Simulation summary

[MACE-MPA-0 (machine-learned potential)] PbCd2S3 [#44], +3% uniaxial strain along [001]: cell volume per atom = 29.3 Å³/atom
[mBEEF] Ta3Nb3Ru2 [I4mm]: cell volume per atom = 16.4 Å³/atom
[PBEsol+D3] Pb2Hg2Se3Te [R3m]: cell volume per atom = 33.6 Å³/atom
[DFT-r2SCAN] GaAlAsSb [#25], -2.4% biaxial strain in the (001) plane: cell volume per atom = 25.2 Å³/atom
[PET-MAD-S 1.6 (machine-learned potential)] Rb2Na2TiTe4 [#21]: cell volume per atom = 40.5 Å³/atom
[DFT-PBEsol] Hf2NbV5S12 [#1], +1.2% biaxial strain in the (001) plane: cell volume per atom = 19.0 Å³/atom
[DFT-PBEsol] Li3Zn [#187]: cell volume per atom = 16.8 Å³/atom
[DFT-HSE06] TaRu2In [Fm-3m]: cell volume per atom = 15.7 Å³/atom
[MS-B86bl] CsHgInI6 [#149]: cell volume per atom = 53.7 Å³/atom
[DFT-PBEsol] Ba4Pd4Te3Se [#44], +1% biaxial strain in the (010) plane: cell volume per atom = 27.6 Å³/atom
[SevenNet-l3i5 (machine-learned potential)] Ba3InO [Pm-3m], +3% biaxial strain in the (001) plane: cell volume per atom = 35.6 Å³/atom
[PET-OMAD-S (machine-learned potential)] B3 beryllium telluride, -1.2% biaxial strain in the (110) plane: cell volume per atom = 21.7 Å³/atom
[MACE-MPA-0 (machine-learned potential)] Ta2C (ditantalum carbide) [#58]: cell volume per atom = 13.9 Å³/atom [measured: Ta2C (P-3m1): volume 13.77 Å³/atom (293 K, diffraction)]
[PET-OMAD-S+D3(BJ) (machine-learned potential)] MgGa2SnN4 [#121]: cell volume per atom = 12.4 Å³/atom
[DFT-HSE06] Cs2MnCl4Br2 [#139]: cell volume per atom = 33.3 Å³/atom
[PET-OMat-S (machine-learned potential)] HfMoGe4 [C2/m]: cell volume per atom = 16.7 Å³/atom
[DFT-PBEsol] CaPdAgZn [#160]: cell volume per atom = 20.1 Å³/atom
[PET-OMAD-S (machine-learned potential)] Mn (elemental manganese) [#166], +1% biaxial strain in the (0001) plane: cell volume per atom = 10.4 Å³/atom [measured: unstrained Mn (I-43m): volume 12.20 Å³/atom (diffraction)]
[r²SCAN+D3(BJ)-ATM] AgAs3 [#166]: cell volume per atom = 19.3 Å³/atom
[DFT-PBEsol] Rb2NaInI4 [#10], +0.75% biaxial strain in the (100) plane: cell volume per atom = 42.6 Å³/atom
[r²SCAN+SOC] LaZnSn2Si [I4mm]: cell volume per atom = 24.0 Å³/atom
[DFT-PBEsol] calcite CaCO3 [R-3c], +2.25% biaxial strain in the (10-10) plane: cell volume per atom = 12.5 Å³/atom [measured: unstrained CaCO3 (R-3c): volume 12.27 Å³/atom (diffraction)]
[DFT-PBEsol] Fe3GaSb2 [#191]: cell volume per atom = 16.1 Å³/atom
[DFT-PBEsol] Pb3CdTe4 [#12]: cell volume per atom = 31.7 Å³/atom